Simulation summary

LaYAl₂O₆ (space group No. 155) / r2SCAN (remark: doubtful: it includes the strain energy of another functional's geometry) / formation energy per atom: -3.66 eV/atom
Mn₂FeCoNi₁₂ (space group No. 139) / WC / magnetic moment per atom: 1.15 μB/atom
V₂Mo₂O₁₁ (space group No. 166), under uniaxial strain of -1.5% in the [0001] direction / MACE-MPA-0+D3(BJ) (machine-learned potential) / total energy per atom referenced to zero strain: 0.340 meV atom⁻¹ / stress along the uniaxial loading direction (positive for tension): -0.448 GPa
GeBi₃SbTe₇ (space group No. 156) / GLLB-SC / harmonic mean of the directional hole effective masses: 0.101 m0
LiGaSiO₄ (space group No. 12), pressure: 12 GPa / r2SCAN / electron band mass: 0.44 m0
Ba2LaNbO6 (space group C2/m), -3% biaxial strain in the (001) plane, other dimensions held / PBE / theoretical direct band gap: 3.230 eV
LaScO₃ (space group No. 12) / MACE-MPA-0 (machine-learned potential) / atomic volume: 14.3 Å³/atom; vs measured: LaScO3 (Pnma): volume 13.31 Å³/atom (diffraction)
In₃GaSe₃S (space group No. 156), (0001)-plane biaxial strain: -0.75% / HSE06@PBE / theoretical VBM–CBM gap: 1.27 eV